Formula & Symmetry & Method & K0 [GPa] & measured \\
\hline
Tl2CuAuGe2Te6 & C2/c, no. 15 & r2SCAN meta-GGA & 17 & - \\
Pb3Zn3W2O12 & Ia-3d & r2SCAN+U & 124 & - \\
Pb4Sn2SbAsO13 & C2 & r2SCAN meta-GGA & 144 & - \\
ordered Ge3Sb1.5As0.5 & Pm, no. 6 & r2SCAN+rVV10 & 39 & - \\
ZnGaAs3 & Pnn2, no. 34 & r2SCAN meta-GGA & 61 & - \\
K2CaBi2 & P4/mbm, no. 127 & r2SCAN+rVV10 & 23 & - \\
ZnAlAsSe & R3m, no. 160 & r2SCAN+rVV10 & 72 & - \\
Na2SeO3 & P21/c & r2SCAN+rVV10 & 41 & - \\
Pb3SbF9 & P4/nmm, no. 129 & r2SCAN+rVV10 & 50 & - \\
Tc5BeSi2 & I4/mcm, no. 140 & r2SCAN meta-GGA & 276 & - \\
Mg3IrPt2Bi3 & P3m1 & r2SCAN+rVV10 & 97 & - \\
lithium indate (LiInO2) & Pna2_1, no. 33 & r2SCAN meta-GGA & 74 & - \\
CuAu-ordered Ga0.5Al0.5As & - & r2SCAN meta-GGA & 74 & - \\
Nb3Cu & P4/nmm, no. 129 & r2SCAN meta-GGA & 173 & - \\
Zr4CN3 & P6_3/mmc, no. 194 & r2SCAN meta-GGA & 249 & - \\
Ca2Al3Zr14N19 & P3m1, no. 156 & r2SCAN meta-GGA & 229 & - \\
gallium mononitride (GaN) & I432, no. 211 & r2SCAN meta-GGA & 123 & GaN (P63mc): bulk modulus = 210 GPa (isotropic average of measured elastic constants) \\
CuAl2-type Ta2Ni & I4/mcm, no. 140 & r2SCAN meta-GGA & 232 & - \\
CsMnP & P4/nmm, no. 129 & r2SCAN+rVV10 & 25 & - \\
CaAu3HgBi & R3m, no. 160 & r2SCAN meta-GGA & 90 & - \\
titanium dicarbide (TiC2) & C2/c, no. 15 & r2SCAN meta-GGA & 123 & - \\
Ca2SnSiO4IBr & P-1, no. 2 & r2SCAN+rVV10 & 34 & - \\
Pt5AlI2 & I4/mmm & r2SCAN+D4 & 51 & - \\
hexagonal zinc thioindate & P-3m1, no. 164 & r2SCAN+rVV10 & 39 & - \\
LiNi2Al & Fm-3m & r2SCAN+rVV10 & 133 & - \\
MnScGaS4 & Pnma, no. 62 & r2SCAN meta-GGA & 71 & - \\
Ti3Ta3N7 & R3 & DFT (PBEsol) & 284 & - \\
RbTlAl2O4 & Pmn2_1, no. 31 & r2SCAN meta-GGA & 81 & - \\
BaCu2SiTe4 & P3_121, no. 152 & r2SCAN+rVV10 & 41 & - \\
FeAl2Si & P4_2/mnm, no. 136 & r2SCAN meta-GGA & 125 & - \\
CuAu-ordered copper aluminum selenide & - & r2SCAN+rVV10 & 76 & CuAlSe2 (chalcopyrite, I-42d): bulk modulus = 84 GPa \\
CuNi3O6 & Cmmm, no. 65 & r2SCAN meta-GGA & 222 & - \\